Computed values

With LC-ωPBE, we obtain for AgC4N3 in Ima2 (biaxial ε_∥ = -0.8%, (010) plane) a computed E_g (direct) of 9.975 eV.
Calculations on Ag2CaI4 in C2/m with MGGAC yield a computed E_g (direct) of 3.157 eV.
Calculations on Pb4SnSe2Te3 in R3m (at 4 GPa) with revTPSS yield a computed E_g (direct) of 0.253 eV.
Calculations on LaCdPO in R-3m with sX-LDA yield a computed E_g (direct) of 1.854 eV.
With MS-PBEl, we obtain for PbSrBiSbO6 in F-43m (on the lattice of BaSrBiSbO6) a computed E_g (direct) of 1.837 eV.
With HSE06+D3(BJ), we obtain for C12H6N2O2S2 in P21/c (pressure: 4 GPa) a computed E_g (direct) of 1.440 eV.
Calculations on MgCd2ZnS4 in P-42m (on the lattice of MgCd2ZnSe4) with DFT-LDA yield a computed E_g (direct) of 1.263 eV.
Calculations on Ba4Mg4AsP3O2 in Amm2 (biaxial ε_∥ = -1.5%, (010) plane) with HSE06 hybrid DFT yield a computed E_g (direct) of 0.939 eV, a strain energy E_s of 4.577 meV atom⁻¹ and an average in-plane normal stress (+ tensile, − compressive) of -2.041 GPa.
With mBJ, we obtain for BaAl2ZrO6 in P21/c a computed E_g (direct) of 5.340 eV.
With DD-r2SCANH+SOC, we obtain for BaF2 in P4/nmm a computed E_g (direct) of 11.25 eV. Experimentally, BaF2 (Fm-3m) has a smallest direct gap of 11.0 eV (far-UV reflectance).
With rVV10, we obtain for Ge3Cl8 in F-43c (at 2 GPa) a computed E_g (direct) of 2.993 eV.
Calculations on La2O3 in Pnma (biaxial ε_∥ = +1%, (100) plane) with DFT (PBEsol) yield a computed E_g (direct) of 2.651 eV. Experiment gives La2O3 (C-form, Ia-3) an optical gap of 5.6 eV (film, onset of strong absorption, UV absorption edge).
Calculations on SnPbGe4Si10 in Amm2 (biaxial ε_∥ = -0.75%, (010) plane) with GW (G0W0 from r2SCAN) yield a computed E_g (direct) of 0.926 eV.
With HSE06 hybrid DFT, we obtain for Zr3TiSe8 in Cmmm (+1.5% [010] uniaxial strain) a computed E_g (direct) of 0.564 eV, a strain energy E_s of 2.156 meV atom⁻¹ and a uniaxial tensile stress (negative in compression) of 1.885 GPa.
Calculations on Pb4ZnS2Se3 in R-3m with r2SCAN meta-GGA yield a computed E_g (direct) of 0.603 eV.
With HSE06 hybrid DFT, we obtain for Ta4Os2NiPdSn4 in I-4 (biaxial ε_∥ = -1.5%, (001) plane) a computed E_g (direct) of 1.292 eV, a strain energy E_s of 8.022 meV atom⁻¹ and an average in-plane normal stress (+ tensile, − compressive) of -4.493 GPa.
With HSE12, we obtain for Rb2ZnHgF6 in Fm-3m a computed E_g (direct) of 4.328 eV.
Calculations on Br in Fmmm with r2SCAN0 yield a computed E_g (direct) of 2.697 eV.
Calculations on rhombohedral BiFeO3 ((11-20) biaxial strain, ε_∥ = +2%, ε_⊥ = 0) with HSE06 hybrid DFT yield a computed E_g (direct) of 3.671 eV, a largest single-site spin moment (m_max) of 4.068 μB, a strain energy E_s of 5.825 meV atom⁻¹ and an average in-plane normal stress (+ tensile, − compressive) of 3.580 GPa. When unstrained BiFeO3 (perovskite, R3c) is measured, the ordered moment is 3.7 μB (for Fe, neutron diffraction).
Calculations on WZ InAs (under +2.25% shear between [0001] and [1-100]) with SCAN (remark: doubtful: the gap is so narrow that the bands may be crossed or inverted) yield a computed E_g (direct) of 0.041 eV. In the lab, InAs (wurtzite, P63mc) shows a band gap of 0.48 eV (nanostructure, 10 K, polarized photocurrent spectroscopy).
Calculations on Ba2BiNbO6 in C2/m with DD-r2SCANH yield a computed E_g (direct) of 3.472 eV. Measurements on Ba2BiNbO6 (double perovskite, R-3) find a smallest direct gap of 3.24 eV (film, UV-vis transmission and reflection).
Calculations on CsKLiSb in P21/m (at the lattice parameters of CsRbLiSb) with mBEEF yield a computed E_g (direct) of 1.593 eV.
Calculations on InGa3Al3As7 in R3m with RS-DDH+SOC yield a computed E_g (direct) of 0.911 eV.
With rSCAN, we obtain for CSe2 in P42/mnm (pressure: 2 GPa) a computed E_g (direct) of 1.929 eV.
Calculations on SnPb3SSe3 in I4mm with BLYP yield a computed E_g (direct) of 0.565 eV.
Calculations on CuAg3Hg2Si2S8 in P1 with M06-HF yield a computed E_g (direct) of 6.987 eV.
With HSE06 hybrid DFT, we obtain for In7AlAs2Sb6 in Pm a computed E_g (direct) of 0.220 eV.
Calculations on KTaO3 in Pm-3m (+1% biaxial strain in the (110) plane, other dimensions held) with r2SCAN-L yield a computed E_g (direct) of 2.882 eV. Experiment gives unstrained KTaO3 (Pm-3m) a smallest direct gap of 4.35 eV (single crystal, spectroscopic ellipsometry).
With r2SCAN0, we obtain for Y2CN2O2 in P-3m1 a computed E_g (direct) of 6.166 eV.
With AM05, we obtain for Cs3MoO3Cl3 in R3 a computed E_g (direct) of 3.390 eV.
With B3LYP, we obtain for AgCuHgGeTe4 in I-4 (+1.6% uniaxial strain along [110]) a computed E_g (direct) of 0.422 eV.
With HSE06 hybrid DFT, we obtain for CaBAsO5 in P3121 a computed E_g (direct) of 5.256 eV.